DFT results

Al₂Ga₃PAs₄ (112̄0) [R3m], 8.1 Å thick layer | GGA-PBE | calculated E_g^dir: 1.459 eV
CdZn4S5 [R3m], (11-20) surface, 7.7 Å film | B3LYP+D4 | calculated E_g^dir: 3.637 eV [lab value: CdZn4S5 (alloy, F-43m): band gap 3.25 eV (film, 190 nm, optical absorption)]
cadmium arsenide CdAs [Pbca] | rev-vdW-DF2 (remark: doubtful: the gap is so narrow that the bands may be crossed or inverted) | calculated E_g^dir: 0.400 eV
orthorhombic GeS [Pnma], sheet, 5 layers | HSE06@PBE | calculated E_g^dir: 2.073 eV [lab value: bulk GeS (Pnma): smallest direct gap 1.59 eV (single crystal, 295 K, photoreflectance)]
Pb₂SSe (112̄0) [P3m1], 4.2 Å thick layer | HSE | calculated E_g^dir: 2.259 eV [lab value: bulk PbS0.5Se0.5 (alloy, Fm-3m): band gap 0.33 eV (300 K)]
2H-SiC [P63mc], (10-10) surface, 10.7 Å film, hydrogen-capped | HSE06@PBE | calculated E_g^dir: 4.079 eV [lab value: bulk SiC (cubic, F-43m): smallest direct gap 6.0 eV (300 K)]
ScGe₂SbS₅ [P3m1] | HSE | calculated E_g^dir: 1.076 eV
cadmium zinc selenide CdZnSe₂ [R3m] | HSE06@PBE | calculated E_g^dir: 1.597 eV [lab value: CdZnSe2 (alloy, F-43m): band gap 2.1 eV (experimental value quoted from Adachi's 2009 compilation)]